Crystal  Symmetry  Case  measured  Functional  Remark  Total magnetic moment per atom [μB per atom]
CsZnVF$_6$  Imma  -  -  r2SCAN  -  0.22
Cs2CuF4  I4/mmm  at 2 GPa  -  PBEsol  -  0.14
inverse spinel NiCo$_2$O$_4$  Imma  -  NiCo2O4 (spinel, Fd-3m): saturation moment per atom = 0.214 μB  PBE+U  -  0.57
Ba$_2$AuVO$_6$  I4/mmm  -  -  r2SCAN  -  0.01
RbFeInF$_6$  Imma  -  -  r2SCAN  -  0.00
SbRuFe$_2$O$_6$  R3  -  -  PBE  -  0.10
Cr2Se2Te  R3m  on the lattice of V2Se2Te  -  rev-vdW-DF2  -  1.20
CoI2  -  sheet, on the lattice of FeI2  -  r2SCAN  -  1.00
MnPSe$_3$  C2/m  -  -  PBE  -  0.93
RuRhCo$_2$  Cm  +1% equibiaxial strain in (010)  -  PBEsol  -  0.79
α-MnTe  P6$_3$/mmc  biaxially strained by -3% in the (0001) plane, cell otherwise fixed  -  PBE  -  0.00
GaFeO$_3$  Pm-3m  -  GaFeO3 (orthorhombic Pc2_1n, Pna21): saturation moment per atom = 0.09 μB (ceramic, 5 K, vibrating sample magnetometry)  PBE+U  -  0.78
Ca$_2$LaFeO$_6$  R-3  biaxially strained by -3.6% in the (0001) plane, cell otherwise fixed  -  PBE  -  0.30
TmSb  P6$_3$/mmc  -  -  PBEsol  -  0.74
Ca2HfVO6  P4/mmm  on the lattice of Ca2TiVO6  -  HSE06  doubtful  0.10
Ti$_3$MoRuCo  P4mm  +1% equibiaxial strain in (001)  -  r2SCAN  -  0.08
Fe$_7$Co  Im-3m  +2% equibiaxial strain in (001)  -  r2SCAN  -  2.53
CrFePtNi  Pmm2  -0.75% equibiaxial strain in (100)  -  r2SCAN  -  0.00
BaMn2Sb2  I4/mmm  +2.4% uniaxial strain along [110], other dimensions held  -  PBE  not the ground state  1.51
NaPbFe$_2$F$_9$  C2/c  -  -  PBE+U  -  0.00
FeSb$_2$  Pnnm  -  -  r2SCAN  -  0.38
ReRu2Si  Fm-3m  -  -  PBEsol  -  0.26
Cs$_2$MnZnF$_6$  P4/mmm  -  -  r2SCAN  -  0.00
CrOBr  -  freestanding sheet  -  r2SCAN  -  1.00